Computed values

PW91 run on TaNbN (space group #156) finished: computed band gap Eg = 0.00 eV
GW (G₀W₀@PBE) run on rock-salt NaF (space group Fm-3m), at 9 GPa finished: computed band gap Eg = 11.78 eV; vs lab value: NaF (Fm-3m) at ambient pressure: band gap = 11.5 eV (approximate)
PBE0 run on In4As3P (space group P-43m), +1.5% uniaxial strain along [001] finished: computed band gap Eg = 0.00 eV
HSE06@PBE run on InAlO3 (space group R32), -1% biaxial strain in the (10-10) plane finished: computed band gap Eg = 4.27 eV
HSE06@PBE run on cubic perovskite AgMgF3 (space group Pm-3m), on the lattice of NaMgF3 finished: computed band gap Eg = 4.08 eV
PBE run on hcp Y (space group #194), biaxially strained by -1.2% in the (0001) plane finished: computed band gap Eg = 0.00 eV; vs lab value: unstrained Y (α, P63/mmc): band gap = 0 eV (a metal, no gap)
HSE06 run on Li2O (space group #224) finished: computed band gap Eg = 4.21 eV; vs lab value: Li2O (Fm-3m): band gap = 8.0 eV (single crystal)
GW (G₀W₀@LDA) run on rock-salt PbTe (space group Fm-3m) finished: computed band gap Eg = 1.06 eV; vs lab value: band gap = 0.19 eV (rock salt, 4 K, earlier experiment)